First-principles data

According to HSE, Ca2LaRuO6 (space group P-1) (remark: not the ground state) has a net magnetization of 0.30 Bohr magnetons per atom.
At the HSE level, Cd2MnI5Cl (space group Cm) (+1.5% uniaxial strain parallel to [100]) shows a net magnetization of 0.56 Bohr magnetons per atom.
According to GGA-PBEsol, corundum V2O3 (space group R-3c) ((11-20) in-plane biaxial strain of -2%) has a net magnetization of 0.43 Bohr magnetons per atom.
According to optB86b-vdW, Co2PdNi2 (space group C2/m) has a net magnetization of 1.00 Bohr magnetons per atom.
According to PBEsol+SOC, MnAl (space group P4/mmm) (at 15 GPa) has a net magnetization of 0.89 Bohr magnetons per atom.
At the HSE level, Mn3Ga2Al (space group Cmmm) ([010]–[001] shear strain: +4.5%) shows a net magnetization of 2.04 Bohr magnetons per atom.
At the GGA-PBEsol level, NiO (space group R-3m) (-2.25% uniaxial strain parallel to [11-20]) shows a net magnetization of 0.00 Bohr magnetons per atom.
According to r2SCAN+SOC, MnAl3 (space group Pm-3m) (external pressure of 12 GPa) has a net magnetization of 0.54 Bohr magnetons per atom.
According to r²SCAN, CoCrO3 (space group R-3) has a net magnetization of 0.20 Bohr magnetons per atom.
According to GGA-PBEsol, RuCo5 (space group P-62m) has a net magnetization of 0.98 Bohr magnetons per atom.
At the GGA-PBEsol level, Fe4Al3Ge (space group Im-3m) shows a net magnetization of 0.21 Bohr magnetons per atom.
According to HSE, Rb2MnCl4Br2 (space group I4/mmm) has a net magnetization of 0.33 Bohr magnetons per atom.
According to r²SCAN, CaIrPtO6 (space group P312) has a net magnetization of 0.33 Bohr magnetons per atom.
According to optB86b-vdW, Co2Pt2NiAl (space group P4mm) has a net magnetization of 0.53 Bohr magnetons per atom.
At the HSEsol level, YMnSi (space group P4/nmm) shows a net magnetization of 1.15 Bohr magnetons per atom.
According to HSE, ScCo2Sn (space group Fm-3m) (+3% biaxial strain in the (001) plane, other dimensions held) has a net magnetization of 0.80 Bohr magnetons per atom. Experimentally, unstrained ScCo2Sn (Fm-3m) has a saturation moment per atom of 0.255 μB (at 4.2 or 5 K).
According to HSE, LaMn2Si2 (space group I4/mmm) has a net magnetization of 1.64 Bohr magnetons per atom. In the lab, it shows a net moment of 0.688 μB/atom (give or take 0.08, the ferromagnetic component of a canted order, at 3 K, by neutron diffraction, on a powder).
At the rev-vdW-DF2 level, BaSr2NiO4 (space group C2/c) shows a net magnetization of 0.25 Bohr magnetons per atom.
According to r²SCAN, Fe5Al3 (space group Im-3m) has a net magnetization of 1.50 Bohr magnetons per atom.
According to PBEsol+SOC, NbRu3Co2 (space group P-6m2) has a net magnetization of 0.41 Bohr magnetons per atom.
At the LDA level, CoMo3 (space group Immm) (+1% uniaxial strain parallel to [001]) shows a net magnetization of 0.29 Bohr magnetons per atom.
According to HSE06+D3(BJ), VS2 (space group P63mc) has a net magnetization of 0.33 Bohr magnetons per atom.
According to r²SCAN, FeCo2PdN (space group P4/mmm) ([110]–[001] shear strain: +1.12%) has a net magnetization of 1.33 Bohr magnetons per atom.
At the r2SCANh level, Fr2MoOI5 (space group I4mm) (-3% uniaxial strain along [110]) (remark: not the ground state) shows a net magnetization of 0.11 Bohr magnetons per atom.